Computed values

According to BEEF-vdW, MoZrNbN2 (space group R3m, No. 160) has a density of states within about 0.2 eV of the Fermi energy of 0.430 states/eV per atom.
According to TASK, PdAgBr6 (space group C2/m, No. 12) (+1% equibiaxial strain in (001)) has a density of states within about 0.2 eV of the Fermi energy of 0.351 states/eV per atom.
At the HSE level, Pt2PdMn3 (space group P3m1, No. 156) (remark: not the ground state) shows a density of states within about 0.2 eV of the Fermi energy of 0.418 states/eV per atom, a spin polarisation near the Fermi level of -30.55 % and a largest atomic spin magnetic moment of 4.343 Bohr magnetons.
According to r²SCAN, Ti3Co3NiPtAl2 (space group Cm, No. 8) (-3.6% [010] uniaxial strain, lateral dimensions fixed) has a density of states within about 0.2 eV of the Fermi energy of 0.626 states/eV per atom, a spin polarisation near the Fermi level of 8.22 %, a largest atomic spin magnetic moment of 1.424 Bohr magnetons, a strain energy of 15.71 meV atom⁻¹ and a uniaxial stress σ (positive in tension) of -10.26 GPa.
At the HSE level, NpCuPO (space group P4/nmm, No. 129) (+1.6% axial strain in the [001] direction) shows a density of states within about 0.2 eV of the Fermi energy of 0.127 states/eV per atom, a spin polarisation near the Fermi level of 82.75 % and a largest atomic spin magnetic moment of 2.670 Bohr magnetons.
According to vdW-DF, B11 TiAu (+1.6% axial strain in the [001] direction) has a density of states within about 0.2 eV of the Fermi energy of 0.544 states/eV per atom and an average vF of 4.006 10⁵ m/s.
At the GGA-PBEsol level, Ta2Ir5Co (space group Amm2, No. 38) shows a density of states within about 0.2 eV of the Fermi energy of 0.467 states/eV per atom.
At the GGA-PBEsol level, VPd2Au (space group P4/mmm, No. 123) shows a density of states within about 0.2 eV of the Fermi energy of 0.844 states/eV per atom and an average vF of 4.260 10⁵ m/s.
At the r²SCAN level, Pd5AuBi4 (space group Immm, No. 71) (strained +2.25% in shear between [010] and [001]) shows a density of states within about 0.2 eV of the Fermi energy of 0.445 states/eV per atom, a strain energy of 0.494 meV atom⁻¹ and a shear stress τ of 0.329 GPa.
At the LDA level, Sc2AsTe (space group R-3m, No. 166) (+2% axial strain in the [11-20] direction) shows a density of states within about 0.2 eV of the Fermi energy of 0.460 states/eV per atom, an average vF of 4.752 10⁵ m/s, a strain energy of 3.081 meV atom⁻¹ and a uniaxial stress σ (positive in tension) of 2.220 GPa.
At the HSE level, UCu2P2 (space group P-3m1) (+2.25% biaxial strain in the (10-10) plane) shows a density of states within about 0.2 eV of the Fermi energy of 0.021 states/eV per atom, a spin polarisation near the Fermi level of 99.18 % and a largest atomic spin magnetic moment of 1.864 Bohr magnetons. Experimentally, unstrained UCu2P2 (P-3m1) has an ordered moment of 2 μB (for U).
According to r²SCAN, Ca5Cd4Al (space group P4/mmm) (remark: doubtful) has a density of states within about 0.2 eV of the Fermi energy of 0.571 states/eV per atom.
At the r²SCAN level, Cu7Al (space group I4/mmm, No. 139) shows a density of states within about 0.2 eV of the Fermi energy of 0.274 states/eV per atom.
According to GGA-PBEsol, Ta2Cu (space group Fmmm, No. 69) has a density of states within about 0.2 eV of the Fermi energy of 0.710 states/eV per atom and an average vF of 4.893 10⁵ m/s.
At the r2SCAN+D3(BJ)-ATM level, ScRuZn5 (space group P4/mmm) (-1.2% biaxial strain in the (001) plane) shows a density of states within about 0.2 eV of the Fermi energy of 0.549 states/eV per atom, a strain energy of 1.426 meV atom⁻¹ and a mean in-plane stress σ∥ (positive = tensile) of -0.978 GPa.
At the r²SCAN level, Hf2V3Rh (space group R-3m) (+1% biaxial strain in the (0001) plane) shows a density of states within about 0.2 eV of the Fermi energy of 0.519 states/eV per atom, a strain energy of 2.387 meV atom⁻¹ and a mean in-plane stress σ∥ (positive = tensile) of 2.325 GPa.
According to HSE12s, YCu2Sn2 (space group P4/nmm) (+2% biaxial strain in the (001) plane) (remark: doubtful) has a density of states within about 0.2 eV of the Fermi energy of 0.256 states/eV per atom and a strain energy of 5.998 meV atom⁻¹.
At the GGA-PBEsol level, diniobium nitride (space group I4_1/amd, No. 141) shows a density of states within about 0.2 eV of the Fermi energy of 0.538 states/eV per atom.
At the mBEEF level, DyCuOSe (space group P4/nmm) (-1.5% biaxial strain in the (100) plane) shows a density of states within about 0.2 eV of the Fermi energy of 0.663 states/eV per atom, a spin polarisation near the Fermi level of -84.61 % and a largest atomic spin magnetic moment of 4.580 Bohr magnetons.
At the GGA-PBEsol level, ZrFeBC (space group P4/nmm, No. 129) (remark: not the ground state) shows a density of states within about 0.2 eV of the Fermi energy of 0.361 states/eV per atom, a spin polarisation near the Fermi level of -42.26 %, a largest atomic spin magnetic moment of 1.401 Bohr magnetons, a magnetocrystalline anisotropy K per atom (K > 0 for an easy axis) of 0.058 meV atom⁻¹, a MAE per unit volume (positive for easy-axis anisotropy) of 0.877 MJ/m³ and a mL (most magnetic element) of 0.047 Bohr magnetons.
At the r²SCAN level, YTi2S4I (space group P4/mmm, No. 123) (-3% equibiaxial strain in (001)) shows a density of states within about 0.2 eV of the Fermi energy of 0.712 states/eV per atom, a strain energy of 30.77 meV atom⁻¹ and a mean in-plane stress σ∥ (positive = tensile) of -5.505 GPa.
At the PBEsol+D3(BJ) level, In2Pb7 (space group P-31m) (on the lattice of In2Sn7) shows a density of states within about 0.2 eV of the Fermi energy of 0.406 states/eV per atom.
At the LDA level, HfW3C2N2 (space group R-3m, No. 166) shows a density of states within about 0.2 eV of the Fermi energy of 0.549 states/eV per atom.
At the GGA-PBEsol level, MnFe2Pt2Pd5 (space group P4mm, No. 99) (-0.8% equibiaxial strain in (001)) shows a density of states within about 0.2 eV of the Fermi energy of 1.021 states/eV per atom, a spin polarisation near the Fermi level of -25.82 %, a largest atomic spin magnetic moment of 3.683 Bohr magnetons and a mean in-plane stress σ∥ (positive = tensile) of -1.980 GPa.